First-principles data

When hexagonal YPdAl (P-62m) is calculated with DFT (LDA) (remark: doubtful: it relaxed to a cell whose proportions differ from the given one's by over 8%), the ΔE<sub>f</sub> is -0.9 eV per atom.
We ran DFT-PBEsol on a tin atom occupying an iron lattice site in B2 CoFe (substituted fraction x = 1/16) (remark: doubtful) and found that its electronic density of states near the Fermi level (within about 0.4 eV) is 0.752 states/eV per atom and its spin polarisation of the electronic states near the Fermi level is -54.18 %.
We ran LAK on tetragonal Hf<sub>4</sub>N<sub>3</sub> (I4/mmm) and found that its electronic density of states near the Fermi level (within about 0.4 eV) is 0.397 states/eV per atom.
When HfZr2TiSi4 (Pm) is calculated with DFT-r2SCAN, the ΔE<sub>f</sub> is -0.9 eV per atom.
We ran DFT-r2SCAN on orthorhombic VRuNb<sub>2</sub>O<sub>8</sub> (Immm) (remark: doubtful: it includes the strain energy of another functional's geometry) and found that its mixing enthalpy with respect to Cmmm RuNbO<sub>4</sub> and Cmmm VNbO<sub>4</sub> is -4.703 meV per atom.
In experiments on LaScO3 (Pnma), the volume is 13.31 Å³/atom (diffraction). When rhombohedral lanthanum scandate (R-3c) is calculated with LAK, the mean atomic volume is 14 Å3/atom.
In experiments on CdTe (F-43m), the electron affinity is 4.28 eV. We ran DFT-r2SCAN on zinc-blende cadmium telluride (110) (F-43m) (d<sub>slab</sub> = 9.2 Å) and found that its electron affinity (EA) is 3.6 eV.
We ran DFT-PBEsol on a neutral silicon vacancy (site 2 of 2) in orthorhombic CoNiSi<sub>2</sub> (Pmn2<sub>1</sub>) ((100) biaxial strain ε = -1.5% (indexed on the ordered crystal's axes), 32 atoms per cell, elemental reference states) and found that its formation energy is 3.6 eV.
When orthorhombic GaBO<sub>2</sub>S (010) (Ima2) (d<sub>slab</sub> = 13.5 Å) is calculated with HSE06@PBE, the theoretical bandgap energy is 2.2 eV.
When trigonal Mg<sub>3</sub>Cd<sub>3</sub>SeS<sub>5</sub> (P31m) is calculated with MACE-MPA-0 (machine-learned potential), the polycrystalline shear wave velocity is 2.025 km/s and the θ<sub>D</sub> from the mean sound velocity is 231.1 K.
When rock-salt lead selenide (001) (d<sub>slab</sub> = 18.5 Å) is calculated with revPBE, the VBM depth below vacuum is 4.3 eV.
When a bismuth atom occupying a tin lattice site (next to 2 C) in monoclinic SnSi<sub>2</sub>CGe<sub>2</sub> (Cm) (doped with 16.7% bismuth) is calculated with DFT-PBEsol, the electronic density of states near the Fermi level (within about 0.4 eV) is 0.218 states/eV per atom.
When the (100) surface of marcasite-type FeSe2 (Pnnm) (7.1 Å film) is calculated with WC (remark: doubtful: it includes the strain energy of another functional's geometry), the surface formation energy is 1.7 J m-2.
When monoclinic WMo<sub>2</sub>S<sub>6</sub> (Cm) is calculated with DFT-HSE06, the theoretical minimum direct energy gap is 1.471 eV.
We ran DFT-PBE on a neutral tungsten vacancy in ReO3-type tungsten trioxide (32-atom host supercell, W-rich regime) (remark: doubtful: it includes the strain energy of another functional's geometry) and found that its formation energy is 18.1 eV.
When trigonal Cd<sub>2</sub>AsCl (11-20) (P3m1) (d<sub>slab</sub> = 4.5 Å) is calculated with DFT-r2SCAN (remark: doubtful: it includes the strain energy of another functional's geometry), the surface formation energy is 0.1 J m-2.
Experiment gives WC (P-6m2) a mean surface energy of 2.8 J/m². We ran SevenNet-l3i5 (machine-learned potential) on the (11-20) surface of hexagonal WC (P-6m2) (8.8 Å film) and found that its surface formation energy is 4.9 J m-2.
We ran PW91 on delafossite silver indium oxide (10-10) (d<sub>slab</sub> = 5.8 Å) and found that its work function Φ is 5.7 eV.
We ran DFT-PBE on a (010) film of ordered WGe<sub>0.5</sub>Si<sub>1.5</sub> (~12 Å slab cut parallel to {110} of the tetragonal parent structure, with Hf occupying the outermost Ge sites) and found that its mean nearest-neighbour (NN) spacing is 2.569 Å, its vertical distance between the top and bottom atoms is 10.21 Å and its first-neighbor distance from a substitutional site to the film's host atoms is 2.651 Å.
When monoclinic W<sub>3</sub>Ge<sub>2</sub>Si<sub>4</sub> (100) (C2/m) (d<sub>slab</sub> = 5.9 Å) is calculated with DFT (LDA), the work function Φ is 5.1 eV.
When a nitrogen atom occupying an oxygen lattice site (5-fold site) in monoclinic sodium orthoantimonate (P2/c) (doped with 6.25% nitrogen) is calculated with DFT-r2SCAN, the total magnetic moment per cell is 1 μ_B.
When tetragonal NaZnP (100) (P4/nmm) (d<sub>slab</sub> = 12.0 Å) is calculated with HSEsol, the theoretical minimum direct energy gap is 1.468 eV.
We ran DFT-PBE on L12 Ag<sub>3</sub>In (111) (d<sub>slab</sub> = 9.8 Å) and found that its electronic density of states near the Fermi level (within about 0.2 eV) is 0.419 states/eV per atom.
We ran DFT-r2SCAN on trigonal MgHg<sub>2</sub>S<sub>3</sub> (11-20) (P3m1) (d<sub>slab</sub> = 4.1 Å) and found that its mean nearest-neighbour (NN) spacing is 2.420 Å, its geometric slab thickness excluding atomic radii is 2.511 Å and its minimum interatomic distance is 2.372 Å.
When rhombohedral ScLaBiAlO<sub>6</sub> (R3) is calculated with DFT (LDA), the mean atomic volume is 12 Å3/atom.
When a sheet of aluminum phosphide is calculated with DFT-PBEsol, the mean nearest-neighbour (NN) spacing is 2.264 Å, the vertical distance between the top and bottom atoms is 0.000 Å and the mean separation ⟨d⟩ between aluminum and its 3 closest neighbors is 2.264 Å.
Experimentally, bulk Zr0.5Ti0.5O2 (alloy, Pbcn) has a band gap of 3.65 eV (diffuse reflectance at room temperature). When orthorhombic ordered Zr<sub>0.5</sub>Ti<sub>0.5</sub>O<sub>2</sub> (100) (Pmn2<sub>1</sub>) (d<sub>slab</sub> = 7.8 Å) is calculated with DFT-HSE06, the theoretical minimum direct energy gap is 5.522 eV.
We ran B3LYP+D4 on trigonal In<sub>6</sub>AsP<sub>2</sub>Sb<sub>3</sub> (P31m) and found that its theoretical bandgap energy is 0.0 eV.
When the (100) surface of InBi (P4/nmm) (7.4 Å film) is calculated with DFT-PBEsol, the theoretical bandgap energy is 0.0 eV.
We ran PET-OMAD-S+D3(BJ) (machine-learned potential) on monoclinic Bi<sub>4</sub>Sb<sub>2</sub>Se<sub>3</sub>Te<sub>6</sub> (Cm) and found that its lowest zone-center optical phonon frequency (negative if imaginary) is 35.10 cm^-1.
We ran DFT-PBE on orthorhombic Fe<sub>7</sub>Co<sub>5</sub>Pt<sub>2</sub> (Cmmm) and found that its electronic density of states near the Fermi level (within about 0.4 eV) is 0.773 states/eV per atom, its spin polarisation of the electronic states near the Fermi level is -54.41 % and its largest atomic spin magnetic moment is 2.900 μ_B.
We ran DFT (LDA) on an iron atom occupying a gallium lattice site (site 1 of 4) in trigonal InGa<sub>4</sub>AlP<sub>6</sub> (P3m1) (substituted fraction x = 1/12) (remark: doubtful: the moment doesn't fit the electron count, so bands are partly filled on this k-mesh) and found that its total magnetic moment per cell is 4 μ_B and its largest atomic spin magnetic moment is 2.860 μ_B.